With MEAM (force field), we obtain for 10H-SiC (P3m1, trigonal) (-0.5% biaxial strain in the (10-10) plane) a mean atomic volume of 10.3 Å3/atom. Experiment gives unstrained SiC (P3m1) a volume of 10.34 Å³/atom (diffraction).
Calculations on hexagonal NbNi5 (P-62m, hexagonal) with PBEsol yield a mean atomic volume of 11.4 Å3/atom.
With PBEsol, we obtain for rhombohedral Mg2HgZn2Se5 (R3m, rhombohedral) (+2% uniaxial strain along [11-20]) a mean atomic volume of 25.2 Å3/atom.
With r²SCAN, we obtain for rhombohedral LiRhSe2 (R-3m, rhombohedral) a mean atomic volume of 18.3 Å3/atom.
With PBEsol+D3, we obtain for β-cristobalite-type GeO2 (I-42d, tetragonal) (+1% biaxial strain in the (001) plane) a mean atomic volume of 15.2 Å3/atom. In experiments on unstrained GeO2 (P42/mnm), the volume is 9.22 Å³/atom (diffraction).
Calculations on orthorhombic Sr2Ta2O7 (Cmcm, orthorhombic) (at 20 GPa) with PET-MAD-S 1.6 (machine-learned potential) yield a mean atomic volume of 12.1 Å3/atom. In experiments on Sr2Ta2O7 (Cmc21) at ambient pressure, the volume is 13.84 Å³/atom (diffraction).
Calculations on tetragonal Ga7PSb6 (I-4m2, tetragonal) with PBEsol yield a mean atomic volume of 27.2 Å3/atom.
With MACE-MPA-0 (machine-learned potential), we obtain for trigonal Ba3HfZrTiO9 (P3m1, trigonal) a mean atomic volume of 14.4 Å3/atom.
With HSE06, we obtain for monoclinic Ge2STe (Cm, monoclinic) (-1% biaxial strain in the (001) plane) a mean atomic volume of 24.2 Å3/atom.
With OFR2, we obtain for Co2FeSi (Fm-3m) (-3.6% uniaxial strain along [001]) a mean atomic volume of 10.6 Å3/atom.
With rev-vdW-DF2, we obtain for MgNbSb (P4/nmm) a mean atomic volume of 21.4 Å3/atom.
With PET-MAD-S 1.6 (machine-learned potential), we obtain for monoclinic Sc6AsP2S3 (C2/m, monoclinic) a mean atomic volume of 18.6 Å3/atom.
With vdW-DF2, we obtain for monoclinic BaCu2SiTe3Se (Cm, monoclinic) (remark: doubtful: it relaxed to a cell whose proportions differ from the given one's by over 8%) a mean atomic volume of 31.9 Å3/atom.
With SevenNet-l3i5 (machine-learned potential), we obtain for monoclinic Al3GaGeO8 (Cm, monoclinic) a mean atomic volume of 10.6 Å3/atom.
With HSE06, we obtain for WRuCoCu (Pmmm) a mean atomic volume of 12.6 Å3/atom.
Calculations on monoclinic KNaZr2O6 (Cm, monoclinic) with r²SCAN+D3(BJ) yield a mean atomic volume of 13.9 Å3/atom.
With PET-MAD-S 1.6+D3(BJ) (machine-learned potential), we obtain for cubic Zn4SSe3 (P-43m, cubic) (at 2 GPa) a mean atomic volume of 20.9 Å3/atom.
With PET-OMat-S (machine-learned potential), we obtain for tetragonal Li2BeZnSb2 (P-4m2, tetragonal) a mean atomic volume of 20.1 Å3/atom.
Calculations on Y10BC (C2/m) with r²SCAN yield a mean atomic volume of 29.1 Å3/atom.
Calculations on SrC2-II with PET-MAD-S 1.6 (machine-learned potential) yield a mean atomic volume of 19.3 Å3/atom. As measured, it has a volume of 19.25 Å³/atom (diffraction).
With r²SCAN, we obtain for tetragonal CdZr2Al (P4/mmm, tetragonal) a mean atomic volume of 20.2 Å3/atom.
With r²SCAN, we obtain for tetragonal ZrRu2Sb (P4/mmm, tetragonal) a mean atomic volume of 16.8 Å3/atom.
Calculations on rhombohedral graphite (C) (R-3m, rhombohedral) (-1.6% biaxial strain in the (0001) plane) with LDA yield a mean atomic volume of 8.3 Å3/atom. When unstrained C (R-3m) is measured, the volume is 8.74 Å³/atom (diffraction).
Calculations on trigonal Pd2AuGaSn (P3m1, trigonal) with optB88-vdW yield a mean atomic volume of 19.1 Å3/atom.
Calculations on Mg2In (I4/mmm) with rSCAN yield a mean atomic volume of 22.7 Å3/atom.
Calculations on tetragonal Sn2MnO4 (P4_2/mbc, tetragonal) with HSE06 (remark: not the ground state) yield a mean atomic volume of 14.5 Å3/atom.
Calculations on tetragonal MgZnO2 (P4/nmm, tetragonal) (at 4.5 GPa) with rigid-ion Morse (force field) yield a mean atomic volume of 9.1 Å3/atom.
With HSE06, we obtain for orthorhombic CoAu2CuSn2 (Immm, orthorhombic) (remark: not the ground state; doubtful) a mean atomic volume of 18.4 Å3/atom.
Calculations on rhombohedral Pb2SnCl6 (R-3m, rhombohedral) with rVV10 yield a mean atomic volume of 30.3 Å3/atom.
With r²SCAN, we obtain for SrCaMgSe3 (C2/c) a mean atomic volume of 25.9 Å3/atom.
Calculations on tetragonal ScHfRhZn (P4mm, tetragonal) with PBEsol yield a mean atomic volume of 17.1 Å3/atom.
With HSE12s, we obtain for hexagonal Ti4GaSn (P-6m2, hexagonal) (-4.5% biaxial strain in the (11-20) plane) a mean atomic volume of 15.9 Å3/atom.